DFT results

crystal & space group & method & mean static permittivity & mean polar phonon [meV] & mean phonon [meV] & experimental value \\
\hline
MgCd7Te8 & F-43m & r2SCAN meta-GGA & 9.9 & 21 & 14 & - \\
AlN & - & r2SCAN meta-GGA & 8.1 & 114 & 66 & static permittivity = 9.14 (wurtzite, quoted from earlier experiment) \\